Simulation summary

LDA gives In2CS (11-20) (R3m) (t_film = 7.6 Å) (remark: doubtful: it includes the strain energy of another functional's geometry) a surface energy of 0.99 J/m².
optB86b-vdW predicts that TlAlPAs (11-20) (P3m1) (t_film = 6.2 Å) has an ionization energy of 5.33 eV.
LDA gives Sb2STe2 (R3m) (remark: doubtful) an electron effective mass of 0.13 electron masses.
LDA predicts that rock-salt ThN (Fm-3m) has a volume of 16.7 Å³ per atom. Measurements on it find a volume of 17.07 Å³/atom (diffraction).